First-principles data

galena (lead(II) sulfide), -1.5% (001) biaxial strain / PET-OMat-S (machine-learned potential) (remark: without LO-TO splitting) / highest zone-center phonon frequency 76 cm-1; vs measured: unstrained PbS (Fm-3m): highest zone-centre phonon = 65.04 cm⁻¹ (300 K, zone-centre TO phonon)